DFT results

We ran MACE-MPA-0 (machine-learned potential) on KLiTa2S6 (Cmmm) and found that its lowest zone-center optical phonon frequency (negative if imaginary) is -240.2 cm^-1.

When cubic tungsten monophosphide (Fm-3m, cubic) is calculated with PBEsol, the ρ is 12.00 g/cm^3, the mean nearest-neighbour distance is 2.459 angstrom, the lattice parameter a is 4.917 angstrom and the minimum pair distance r_min around W sites is 2.459 angstrom. In the lab, WP (MnP type, Pnma) shows a density of 12.06 g/cm³ (direct density measurement).

When Pt10AuAlP2 (Pmmm) (+1.5% biaxial strain in the (001) plane) is calculated with PBE (remark: doubtful), the density of states within about 0.4 eV of the Fermi energy is 0.448 states/eV per atom.

We ran PBE+U on monoclinic Li2Mn3GaO8 (P2/c, monoclinic) and found that its max. atomic spin moment m_s is 3.900 Bohr magnetons.

When trigonal PbCdS2 (P3m1, trigonal) (at a pressure of 4 GPa) is calculated with PBEsol, the average volume per atom is 26.8 Å^3/atom.

We ran PBE on cubic ordered Sc0.25In0.75N (Pm-3m, cubic) (ε_biax = -4.5% in the (001) plane) (remark: doubtful: the gap is so narrow that the bands may be crossed or inverted) and found that its computed direct gap E_g,dir is 0.706 eV.

When monoclinic ordered CdS0.6Se0.4 (Cm, monoclinic) (+3% (001) biaxial strain, out-of-plane dimension fixed) is calculated with PET-OMAD-S (machine-learned potential), the strain energy is 16.83 meV per atom and the direction-averaged in-plane stress σ_ip (positive for tension) is 3.260 GPa.

We ran PBE on tetragonal AuScSe2 (I41/amd, tetragonal) (with the lattice vectors of AgScSe2) and found that its mean nearest-neighbour distance is 2.745 angstrom and its average distance from the Au site to its 4 nearest neighbors is 2.757 angstrom.

When body-centered cubic palladium is calculated with PBEsol, the density of states within about 0.2 eV of the Fermi energy is 1.240 states/eV per atom, the mean magnitude of the group velocity on the Fermi surface is 4.937 10⁵ m/s and the total energy with respect to the I4/mmm structure is 4.49 meV per atom.

We ran PBEsol on tetragonal TiWN (P4/nmm, tetragonal) and found that its ρ is 11.60 g/cm^3, its mean nearest-neighbour distance is 2.133 angstrom, its lattice parameter a is 3.022 angstrom, its c-axis lattice parameter is 7.706 angstrom and its mean first-shell distance at the Ti site is 2.118 angstrom.

We ran LDA on tetragonal Cs2SnCdCl6 (P4/mmm, tetragonal) (remark: doubtful) and found that its C44 is 8.10 GPa, its Poisson's ratio (Voigt–Reuss–Hill average) is 0.319, its polycrystalline longitudinal sound velocity is 3.643 km/s, its transverse sound velocity v_t of the polycrystalline aggregate is 1.880 km/s and its elastic-constant Debye temperature T_D is 202.5 K.

When rhombohedral ZnBiF6 (R-3, rhombohedral) (uniaxially strained by +1.2% along [0001]) is calculated with PET-MAD-S 1.6 (machine-learned potential) (remark: doubtful: it relaxed to a cell whose proportions differ from the given one's by over 8%), the strain energy is 0.328 meV per atom and the uniaxial stress (tension positive) is 0.578 GPa.

When monoclinic ordered Al0.75In0.25N (Cm, monoclinic) (uniaxially strained by -0.75% along [010]) is calculated with r²SCAN, the strain energy is 0.633 meV per atom and the uniaxial stress (tension positive) is -2.179 GPa.

When orthorhombic SnGe2WO8 (Cmm2, orthorhombic) is calculated with LDA, the computed electronic band gap is 0.00 eV.

We ran MACE-MPA-0 (machine-learned potential) on cubic manganese gallium nitride (Pm-3m, cubic) (ε_biax = +1% in the (001) plane) and found that its average volume per atom is 11.1 Å^3/atom. In experiments on unstrained Mn3GaN (Pm-3m), the volume is 11.85 Å³/atom (diffraction).

We ran PBE on Ce4AuAgCu2 (Pmmm) and found that its heat of formation is -0.19 eV/atom.

We ran PBE on a 2D sheet of ordered W0.5Mo0.5Se2 (+1% equibiaxial in-plane strain) and found that its hole effective mass (harmonic mean over directions) is 0.518 m0.

We ran PET-OMat-S (machine-learned potential) on Co3Pd4Ni3 (Cm) (-2.4% uniaxial strain along [100], other dimensions held) and found that its strain energy is 5.597 meV per atom and its uniaxial stress (tension positive) is -5.936 GPa.

When monoclinic MgZn2O3 (Cm, monoclinic) (ε_biax = +1.2% in the (100) plane) is calculated with rigid-ion Morse (force field), the average volume per atom is 11.9 Å^3/atom.

We ran PBEsol on hexagonal tin(IV) oxide (P63/mmc, hexagonal) and found that its computed direct gap E_g,dir is 1.583 eV. Experiment gives SnO2 (P42/mnm) a band gap of 3.6 eV (n-type).

We ran PBEsol on rhombohedral La2PbSnO6 (R-3, rhombohedral) (ε_biax = -1% in the (0001) plane) and found that its relative change in the (0001) interplanar spacing is 0.802 %.

We ran SevenNet-0 (machine-learned potential) on AgCrS2 (R3m) (-1.5% uniaxial strain along [1-100]) and found that its average volume per atom is 18.4 Å^3/atom. Measurements on unstrained AgCrS2 (R3m) find a volume of 18.11 Å³/atom (diffraction).

We ran PBE on monoclinic TiSi2O6 (C2, monoclinic) and found that its ρ is 2.408 g/cm^3, its mean nearest-neighbour distance is 1.653 angstrom, its lattice parameter a is 9.473 angstrom, its unit-cell edge length b is 5.052 angstrom, its c-axis lattice parameter is 5.766 angstrom and its lattice angle β of the conventional cell is 91.18 °.

When Ba2TiSnO6 (P4/mmm) (+1.5% uniaxial strain along [100]) is calculated with SevenNet-0 (machine-learned potential), the average volume per atom is 14.0 Å^3/atom.

We ran LDA on hexagonal K5SeCl3 (P-62m, hexagonal) and found that its ρ is 1.764 g/cm^3, its mean nearest-neighbour distance is 2.962 angstrom, its lattice parameter a is 9.777 angstrom and its average distance from the Se site to its 6 nearest neighbors is 3.090 angstrom.

We ran SevenNet-l3i5 (machine-learned potential) on rock-salt titanium(IV) carbide and found that its shear modulus (VRH average) is 167.3 GPa, its isotropic Young's modulus in the Voigt–Reuss–Hill (VRH) scheme is 402.7 GPa, its C11 is 491.7 GPa, its C12 is 94.09 GPa, its C44 is 149.0 GPa and its Poisson's ratio (Voigt–Reuss–Hill average) is 0.204. Measurements on it find a shear modulus of 193.1 GPa, a Young's modulus of 450 GPa (refractory fibre), a C11 of 500 GPa (NaCl structure), a C12 of 113 GPa (NaCl structure), a C44 of 175 GPa (NaCl structure) and a Poisson's ratio of 0.19.

We ran revPBE+D3(BJ) on hexagonal KCaCO3F (P-6m2, hexagonal) (with the lattice vectors of KSrCO3F) and found that its computed direct gap E_g,dir is 4.283 eV.

When cubic Ag3CuI4 (P-43m, cubic) (ε_biax = +1.6% in the (110) plane) is calculated with GFN1-xTB (tight binding), the average volume per atom is 34.7 Å^3/atom.

We ran GFN1-xTB (tight binding) on cubic ordered Si0.625Ge0.375 (P-43m, cubic) (at a pressure of 0.5 GPa) and found that its computed electronic band gap is 0.23 eV.

We ran PBE on hexagonal KYMo2O6 (P-6m2, hexagonal) (with the lattice vectors of KYMn2O6) and found that its density of states within about 0.2 eV of the Fermi energy is 0.430 states/eV per atom, its spin polarization near E_F is 76.91 % and its max. atomic spin moment m_s is 0.723 Bohr magnetons.

When cubic ordered Si0.875Ge0.125 (P-43m, cubic) (ε_biax = -2.4% in the (001) plane) is calculated with GFN1-xTB (tight binding), the strain energy is 10.91 meV per atom and the direction-averaged in-plane stress σ_ip (positive for tension) is -3.350 GPa.

We ran r²SCAN on trigonal rubidium hexafluoroplatinate(IV) (P-3m1, trigonal) (+2.25% shear, axes [11-20] and [1-100]) and found that its strain energy is 0.451 meV per atom and its shear stress is 0.392 GPa.